At the r2SCAN level, ordered CsCl0.2I0.8 (space group Immm, No. 71) (remark: without LO-TO splitting) shows an ω_max(Γ) of 105 cm⁻¹. According to BEEF-vdW, Zr3SiC (space group Pm-3m) (remark: without LO-TO splitting) has an ω_max(Γ) of 576 cm⁻¹. According to PET-OMat-S (machine-learned potential), Pd7Ti (space group Fm-3m, No. 225) (-1.5% biaxial strain parallel to (001)) (remark: without LO-TO splitting) has an ω_max(Γ) of 229 cm⁻¹. As measured, unstrained PbTe (Fm-3m) has a highest zone-centre phonon of 31.69 cm⁻¹ (300 K, zone-centre TO phonon). At the r2SCAN level, rock-salt PbTe (space group Fm-3m) (+1.5% uniaxial strain along [110]) (remark: without LO-TO splitting) shows an ω_max(Γ) of 22 cm⁻¹. According to r2SCAN, InPd2Cu (space group Fm-3m, No. 225) (lattice parameters set to HfPd2In values) (remark: without LO-TO splitting) has an ω_max(Γ) of 129 cm⁻¹. At the HSE06 level, ZrScO (space group P4/nmm, No. 129) (remark: without LO-TO splitting) shows an ω_max(Γ) of 422 cm⁻¹. At the r2SCAN level, GaAsO3 (space group R3m) (remark: without LO-TO splitting) shows an ω_max(Γ) of 773 cm⁻¹. At the r2SCAN+rVV10 level, Ge3S5Se (space group Cm, No. 8) (+2% biaxial strain parallel to (001)) (remark: without LO-TO splitting) shows an ω_max(Γ) of 383 cm⁻¹. At the PBEsol level, AlZnMgCa (space group F-43m, No. 216) (at 4.5 GPa) (remark: without LO-TO splitting) shows an ω_max(Γ) of 288 cm⁻¹. At the r2SCAN level, Pt3Fe2Mn (space group P4/mmm, No. 123) (remark: not the ground state; without LO-TO splitting) shows an ω_max(Γ) of 224 cm⁻¹. According to r2SCAN, SnPtPd2 (space group P4/mmm, No. 123) (-1.5% biaxial strain parallel to (001)) (remark: without LO-TO splitting) has an ω_max(Γ) of 206 cm⁻¹. According to PET-OMat-S (machine-learned potential), K2Mg3PbP4 (space group C222) (remark: without LO-TO splitting) has an ω_max(Γ) of 328 cm⁻¹.